First-principles data

r2SCAN+D4 gives Sr5CaAg4Zn2 in C2/m (at 8 GPa) a V/N of 24 Å^3/atom.
r2SCAN+D3(BJ)-ATM gives Mg$_2$Pd$_3$Ga in P$\bar{3}$m1, no. 164 a V/N of 15 Å^3/atom.
HSE06 gives Mg2EuAs2 in P-3m1 (-0.5% biaxial strain in the (0001) plane) a V/N of 24 Å^3/atom.
r2SCAN predicts that Hf$_3$Nb$_5$Ru$_4$ in I4/mmm, no. 139 (-2% uniaxial strain along [001]) has a V/N of 17 Å^3/atom.
r2SCAN+D3(BJ)+SOC gives Sc2IrAg in P4/mmm a V/N of 18 Å^3/atom.
SCAN+rVV10 gives Sr$_2$BiSbO$_6$ in R$\bar{3}$, no. 148 a V/N of 15 Å^3/atom.
mBEEF predicts that KNi$_2$Se$_2$ in I4/mmm, no. 139 (at 4 GPa) has a V/N of 19 Å^3/atom. When KNi2Se2 (I4/mmm) at ambient pressure is measured, the volume is 20.49 Å³/atom (300 K, diffraction).
rVV10 gives HfZrSnTe6 in P3m1 a V/N of 32 Å^3/atom.
PBEsol predicts that GaAl$_3$P$_2$Bi$_2$ in R3m, no. 160 (-0.75% biaxial strain in the (0001) plane) has a V/N of 25 Å^3/atom.
r2SCAN predicts that MgZrIrCo in F-43m (+1.5% biaxial strain in the (110) plane) has a V/N of 16 Å^3/atom.
LDA gives BaPbSSe in R3m, no. 160 a V/N of 29 Å^3/atom.
GAM predicts that AgInTe2 in I-42m has a V/N of 40 Å^3/atom. When AgInTe2 (I-42d) is measured, the volume is 33.02 Å³/atom (diffraction).
GFN1-xTB (tight binding) gives diamond-cubic Ge a V/N of 24 Å^3/atom. When Ge (Fd-3m) is measured, the volume is 22.63 Å³/atom (diffraction).
PBEsol gives SrSn$_2$Ge$_2$ in P$\bar{3}$m1, no. 164 a V/N of 27 Å^3/atom.
SG4 gives Ta$_4$CoSi in I422, no. 97 (+1.6% uniaxial strain along [110]) a V/N of 16 Å^3/atom.
PBEsol predicts that Mg$_2$SiO$_4$ in P$\bar{3}$m1, no. 164 (+3.6% uniaxial strain along [11-20]) has a V/N of 11 Å^3/atom. Experimentally, unstrained Mg2SiO4 (Pnma) has a volume of 10.37 Å³/atom (diffraction).